Calculated properties

Crystal, Symmetry, System, Method, Remark, Result, experiment
triclinic RbCrF5, #1, -, PBE+U, -, maximum site-projected spin moment 2.020 Bohr magnetons, -
monoclinic ordered Hf0.5Zr0.5S2, #11, -, PET-OMat-S (machine-learned potential), without LO-TO splitting, highest optical phonon frequency at Γ 342 cm-1, -
tetragonal MnNiF4, #115, -, DFT-r2SCAN, -, total magnetic moment per atom 0.00 Bohr magnetons per atom, -
monoclinic Ge2ZnO3, #12, -, DFT-r2SCAN, -, hole effective mass (harmonic mean over directions) 1.196 m₀, -
tetragonal LiCdH2, #123, at a pressure of 5 GPa, DFT (LDA), -, density of states within about 0.2 eV of the Fermi energy 0.152 states/eV per atom; Fermi-surface average of vF 10.04 10⁵ m/s, -
cubic perovskite potassium nickel trifluoride, -, -3% (001) biaxial strain, DFT-HSE06, -, computed E_gap 6.10 eV, "unstrained KNiF3 (cubic perovskite, Pm-3m): band gap 6.2 eV (approximate value)"
CuCr2S4, Fd-3m, at 1.5 GPa, AM05, -, total magnetic moment per atom 0.72 Bohr magnetons per atom, "CuCr2S4 (Fd-3m) at ambient pressure: saturation moment per atom 0.6571 μB (polycrystal, 4.2 K, pendulum magnetometer)"
rhombohedral Zr2Ta3C5, #166, "(0001) biaxial strain, ε∥ = -3.6%, ε⊥ = 0", DFT-PBEsol, -, density of states within about 0.2 eV of the Fermi energy 0.259 states/eV per atom; E(ε) − E(0) 73.42 meV atom⁻¹; average in-plane stress (tensile positive) -30.20 GPa, -